Calculated properties

crystal & space group & case & functional & volume [Å³/atom] & experimental value \\
\hline
Sr$_2$TeI$_2$ & R$\bar{3}$m & - & HSE06+D3 & 43 & - \\
Ta$_7$Ni & I4/mmm & at 1.5 GPa & MS-PBEl & 17 & - \\
La2BiTe & Cmme & -0.75% biaxial strain in the (001) plane & PBEsol & 34 & - \\
GdNiSn$_4$Ge$_2$ & R$\bar{3}$m & - & PBEsol & 23 & - \\
Sn5Se6 & C2/m & - & r2SCAN & 28 & - \\
AlGaSSe$_2$ & Pmm2 & - & PBEsol & 27 & - \\
CaIn2SiO6 & Cc & -1.2% biaxial strain in the (001) plane & PET-OMAD-S (machine-learned potential) & 13 & - \\
Fe$_2$Ni$_3$Cu & P4/mmm & +0.75% (110) biaxial strain & EAM (force field) & 11 & - \\
Lu2NBi & P4/nmm & - & r2SCAN+SOC & 22 & - \\
In$_2$NbVO$_8$ & P2 & - & LDA & 11 & - \\
Mg2Ag3PdAl4 & P1 & - & r2SCAN & 17 & - \\
BiO$_2$ & I4$_1$/amd & - & r2SCAN & 18 & BiO2 (P21/m): volume = 23.80 Å³/atom (298 K, diffraction) \\
Co$_7$Al & Fm$\bar{3}$m & - & PET-OMat-S (machine-learned potential) & 11 & - \\
InBi2 & P6/mmm & - & PBEsol+SOC & 30 & - \\
LaYScGaC & Pmmm & +1.6% (001) biaxial strain & PBEsol & 23 & - \\
TaMoRh$_8$ & Cmmm & - & PBEsol & 14 & - \\